Calculations on Ti4NiAg (P4/mmm) with HSE06 yield a frequency of the lowest Γ-point optical mode (negative values denote imaginary frequencies) of 96.89 cm-1. Calculations on InPd (R-3m, rhombohedral) with OFR2 yield a volume of 17.2 Å³/atom. Calculations on HfO6Sr2Zr (I4/m, tetragonal) with HSE06 (remark: doubtful: it includes the strain energy of another functional's geometry) yield a mixing energy relative to SrHfO3 and SrZrO3 in the I4/mcm structure of -0.029 meV atom⁻¹. Calculations on ordered Mg0.5Zn0.5S (P-4m2, tetragonal) (+2% equibiaxial strain in (001), other strain components zero) with r²SCAN yield an average nearest-neighbor distance of 2.404 Å, a shortest Zn–neighbor distance in the first coordination shell of 2.384 Å and a largest Zn–ligand distance in the first coordination shell of 2.384 Å. Calculations on Al2As2Ga3P3 (Imm2, orthorhombic) with N12 yield a harmonic mean of the directional hole effective masses of 0.254 mₑ. Calculations on F5Fr2Zn (P4/mmm, tetragonal) (uniaxially strained by +2% along [110]) with PET-MAD-S 1.6 (machine-learned potential) yield a frequency of the lowest Γ-point optical mode (negative values denote imaginary frequencies) of 37.63 cm-1. Calculations on niobium arsenide (I41md, tetragonal) (+2% equibiaxial strain in (110), other strain components zero) with PBEsol (remark: without LO-TO splitting) yield an ω_max(Γ) of 263 cm-1. Experiment gives unstrained NbAs (non-centrosymmetric body-centred tetragonal (NbAs type), I41md) a highest zone-centre phonon of 268.2 cm⁻¹ (single crystal, 300 K, polarized micro-Raman). With rVV10, we obtain for mercury selenide (Pnma, orthorhombic) (remark: without LO-TO splitting) an ω_max(Γ) of 180 cm-1. Experiment gives HgSe (F-43m) a highest zone-centre phonon of 132 cm⁻¹ (far-infrared reflectivity).